Computed values

ScNiAl4 in P21/m, Hg substituting for Al (4-fold site), 1 in 16; HSE06; electronic density of states near the Fermi level (within about 0.4 eV) 0.263 states/eV per atom
MgCd3SSe3 in Cm, (010) surface plane, slab thickness = 10.6 Å; HSE06; average nearest-neighbor distance 2.538 Å; slab thickness between the outermost nuclei 9.041 Å; minimum distance between any two atoms 2.371 Å
UCoP2 in P4/nmm; PBEsol; electronic density of states near the Fermi level (within about 0.2 eV) 1.632 states/eV per atom; spin polarization ratio near the Fermi energy 46.41 %; largest on-site spin moment 1.152 μ_B
GaP in P42/mnm; PBEsol; average volume per atom 21.2 A^3/atom; vs experiment: GaP (F-43m): volume = 20.24 Å³/atom (diffraction)
MnFeAs in F-43m; PBEsol; θD from the mean sound velocity 431.7 K
CaYAgAl in F-43m; r²SCAN; electronic density of states near the Fermi level (within about 0.2 eV) 0.513 states/eV per atom; mean magnitude of the group velocity on the Fermi surface 5.724 10⁵ m/s
Y2O2Te in I4/mmm, neutral H interstitial, 25-atom cell, from the pure elements; r2SCAN+D3(BJ)-ATM; defect formation enthalpy ΔHf 1.38 eV
IrCo2Al3 in P4/mmm, neutral aluminum antisite on the cobalt site, 24-atom supercell; HSE12; electronic density of states near the Fermi level (within about 0.4 eV) 0.147 states/eV per atom; spin polarization ratio near the Fermi energy 0.36 %; net μ_spin per cell 6.83 μ_B; largest on-site spin moment 1.481 μ_B